Calculated properties

Formula & Space group & measured & Functional & Remark & Volume [Å³/atom] \\
\hline
Ba3Ru2ZnO9 & P-3m1 & - & DFT-PBEsol & - & 12.7 \\
TaMoIr3Co3 & Amm2 & - & DFT-r2SCAN & doubtful: the cells may be in different spin or electronic states, so their differences needn't come from the stated change & 13.2 \\
Hf2VN2 & C2/m & - & SevenNet-0 (machine-learned potential) & - & 12.7 \\
RbInP & C2/m & - & r²SCAN+rVV10+SOC & - & 28.4 \\
ZrSnO4 & I41md & - & DFT-PBEsol & - & 12.5 \\
InS & I4/mcm & InS (Pnnm): volume = 23.29 Å³/atom (diffraction) & r²SCAN-L & - & 25.6 \\
YSc2H3I6 & Cm & - & r²SCAN+D3(BJ) & - & 24.7 \\
LiSr2RuO6 & I4/m & - & SevenNet-l3i5 (machine-learned potential) & - & 12.3 \\
ordered Mg0.4Cd0.6Se0.1S0.3Te0.6 & C2 & - & DFT-r2SCAN & - & 30.8 \\
Nb2VC2 & P4/mbm & - & DFT (LDA) & - & 10.6 \\
Si4CSnGe2 & Cm & - & DFT-r2SCAN & - & 19.5 \\
Rb2AgNbS4 & Fddd & volume = 29.60 Å³/atom (diffraction) & PET-OMat-S (machine-learned potential) & - & 31.4 \\
AlB3P2As2 & P3m1 & - & DFT-r2SCAN & - & 14.6 \\
Ag8Ga2Sb & C2/m & - & MACE-MPA-0 (machine-learned potential) & - & 18.5 \\
Ge2Si & P2/m & - & DFT-PBEsol & - & 21.9 \\
NbWSe4 & Pmma & - & r²SCAN+rVV10 & - & 21.4 \\
Ba2AgSi & R3m & - & DFT-r2SCAN & - & 41.4 \\
US2Cl2 & R-3m & - & HSE06+D3(BJ) & - & 26.3 \\
Ag2SiSeTe2 & Cmc21 & - & DFT-HSE06 & - & 28.6 \\
tetragonal GdC2 & - & - & MACE-MPA-0 (machine-learned potential) & - & 14.6 \\
Sc3Te2Se2 & C2/m & - & DFT-r2SCAN & - & 25.4 \\
NiPdAuZn3 & I4/mmm & - & SG4 & - & 13.5 \\
Al6PAs5 & Cm & - & DFT-PBEsol & - & 22.5 \\
ordered Mg0.375Zn0.625O & Pm & - & rigid-ion Morse (force field) & - & 11.8 \\